STO (R3m) (+2.25% equibiaxial strain in (11-20)) was studied in rev-vdW-DF2, where its average in-plane stress (σxx + σyy)/2 (tensile > 0) equals 6.080 GPa.

orthorhombic lead(II) chloride (+4.5% equibiaxial strain in (001)) was studied in PBE, where its computed smallest direct gap equals 3.836 eV. In the lab, unstrained PbCl2 (orthorhombic, Pnma) shows a band gap of 4.88 eV (298 K).

the potassium sodium chromium oxide K3NaCr2O8 (P-3m1) was studied in PBEsol (remark: without LO-TO splitting), where its highest optical phonon frequency at Γ equals 986 cm^-1. Experiment gives it a highest zone-centre phonon of 943.5 cm⁻¹ (powder, 297 K, infrared absorption).

LiCuAl2 (Fm-3m) was studied in r2SCAN, where its volume per atom equals 13.5 Å³ per atom.

Within PBE, ordered Cd0.25Zn0.75S (Amm2) is found to have a conduction-band effective mass of 0.15 m_0.

wurtzite magnesium oxide was studied in LDA, where its direction-averaged optical dielectric constant equals 3.042. Experiment gives MgO (Fm-3m) an electronic permittivity of 3.01 (single crystal, two-oscillator Lorentz fit, IR reflectance dispersion analysis).

Within GW (G0W0 from PBE), ordered Hf0.5Zr0.5O2 (P-4m2) (+2% equibiaxial strain in (001)) is found to have a computed electronic band gap of 5.46 eV.

Within PBE, the lanthanum iron cobalt silicide LaFe2CoSi2 (P6/mmm) is found to have a highest spin moment of any atom of 0.710 Bohr magnetons.

the thorium germanide Th3Ge2 (P4/mbm) (-1.5% equibiaxial strain in (001)) was studied in PBEsol, where its density of states within about 0.2 eV of the Fermi energy equals 0.863 states/eV per atom, its elastic strain energy equals 5.465 meV atom⁻¹ and its average in-plane stress (σxx + σyy)/2 (tensile > 0) equals -2.200 GPa.

lithium osmate (R-3c) was studied in r2SCAN+D3(BJ), where its density of states within about 0.2 eV of the Fermi energy equals 0.520 states/eV per atom.

Pb4SnS3Te2 (I4mm) was studied in r2SCAN, where its computed electronic band gap equals 0.17 eV.

Within revPBE, Pt2Cu3Al5 (P4/mmm) is found to have a computed electronic band gap of 0.00 eV.

Within PBEsol, a two-dimensional structure of niobium platinum sulfide NbPtS4 (strained +4.8% along both in-plane axes) (remark: doubtful: the average over energy may be far from the value at the Fermi level itself, and can even change the other way) is found to have a density of states within about 0.2 eV of the Fermi energy of 0.548 states/eV per atom.

CdPbSeTe (R3m) (-1.5% uniaxial deformation along [11-20]) was studied in PBEsol, where its elastic strain energy equals 1.047 meV atom⁻¹ and its axial stress under uniaxial loading (tensile positive) equals -0.789 GPa.

Lu2InGaSe6 (P-6m2) was studied in MACE-MPA-0+D3(BJ) (machine-learned potential), where its Voigt–Reuss–Hill shear modulus equals 12.53 GPa, its aggregate Young's modulus Y (VRH) equals 35.18 GPa, its elastic stiffness c11 equals 78.85 GPa, its elastic stiffness c12 equals 67.64 GPa, its elastic stiffness c13 equals 47.52 GPa and its elastic stiffness c33 equals 72.69 GPa.

FeNbTe4 (Pm) (-3% biaxial strain in the (001) plane) was studied in rev-vdW-DF2, where its a-axis lattice constant equals 6.046 Å, its length of lattice vector b equals 3.529 Å, its c-axis length equals 13.36 Å, its ρ_calc equals 7.680 g/cm3, its average nearest-neighbor distance ⟨dNN⟩ equals 2.637 Å and its shortest bond length from Fe to its first coordination sphere equals 2.456 Å.

Within HSE06, ordered Sc0.5Al0.5N (P3m1) is found to have a computed smallest direct gap of 4.408 eV.

Within r2SCAN, the rubidium indium chromium fluoride RbIn2CrF10 (Pmma) is found to have a highest spin moment of any atom of 2.870 Bohr magnetons.

delta-niobium nitride was studied in r2SCAN, where its Poisson's ratio νH in the Hill approximation equals 0.330, its longitudinal wave velocity of the polycrystalline aggregate equals 7.704 km s⁻¹, its polycrystalline transverse sound velocity equals 3.883 km s⁻¹ and its Debye temperature from elastic constants equals 587.7 K. In the lab, NbN (Fm-3m) shows a Poisson's ratio of 0.26 (sound velocity) and a Debye temperature of 363 K (calorimetric, heat capacity). In the lab, NbN (hexagonal epsilon-NbN, P63/mmc) shows a longitudinal speed of sound of 8.77 km/s (ceramic, 300 K, ultrasonic interferometry) and a transverse speed of sound of 4.91 km/s (ceramic, 300 K, ultrasonic interferometry).

Within PBE+U, the cobalt rhenium oxide Co2Re2O7 (R-3m) is found to have a volume per atom of 11.6 Å³ per atom.

NaH4N3C3O4 (P-1) was studied in PBE+D3(BJ), where its computed smallest direct gap equals 4.604 eV. As measured, it has an optical gap of 5.06 eV (powder, UV/Vis absorption edge).

L10 FeNi (-0.75% uniaxial deformation along [001]) was studied in EAM (force field) (remark: without LO-TO splitting), where its highest optical phonon frequency at Γ equals 519 cm^-1.

Within LDA, Fe3Sn (Fm-3m) is found to have a total magnetic moment per atom of 1.62 μ_B/atom. In the lab, Fe3Sn (P63/mmc) shows a net moment of 1.7 μB/atom (at 2 K, by SQUID magnetometry, on a single crystal).

Within rigid-ion Morse (force field), Sn2GeSiO8 (Pmmm) (+3% shear strain between [010] and [100]) is found to have an elastic strain energy of 4.641 meV atom⁻¹ and a τ_shear of 4.762 GPa.

Within MACE-MPA-0 (machine-learned potential), cubic perovskite BaRuO3 (Pm-3m) (at 4 GPa) (remark: without LO-TO splitting) is found to have a highest optical phonon frequency at Γ of 484 cm^-1. Experiment gives BaRuO3 (9-layer polytype, R-3m) at ambient pressure a highest zone-centre phonon of 625 cm⁻¹ (single crystal, 300 K, Raman scattering).

Within PBE0@PBE, 3R-tungsten disulfide (-3% equibiaxial strain in (0001)) is found to have a computed electronic band gap of 2.11 eV. As measured, unstrained WS2 (3R, R3m) has an optical gap of 2.07 eV.

Within r2SCAN, GaB3PSb2As (Pm) is found to have a formation enthalpy of 0.17 eV atom⁻¹.

Within GLLB-SC, the lithium tantalum niobium oxide Li2TaNbO6 (R3) ((0001) in-plane biaxial strain of +1.5%, no out-of-plane cell relaxation) is found to have a computed electronic band gap of 6.67 eV.

Within rev-vdW-DF2, 2H-lead(II) iodide (+3% equibiaxial strain in (0001)) is found to have a volume per atom of 43.6 Å³ per atom. In experiments on unstrained PbI2 (P-3m1), the volume is 41.79 Å³/atom (diffraction).

MoSeTe (P-6m2) (+2.25% equibiaxial strain in (0001)) was studied in rev-vdW-DF2, where its computed electronic band gap equals 0.22 eV.

MoSn3Se6Te2 (Pm) was studied in r2SCAN, where its density of states within about 0.4 eV of the Fermi energy equals 0.392 states/eV per atom.

Within r2SCAN, gallium (R-3m) is found to have a ρ_calc of 5.344 g/cm3, an average nearest-neighbor distance ⟨dNN⟩ of 2.517 Å, an a-axis lattice constant of 6.981 Å, a c-axis length of 18.48 Å and an average distance from the Ga site to its first coordination shell of 2.630 Å. In the lab, Ga (orthorhombic, Cmce) shows a density of 5.904 g/cm³.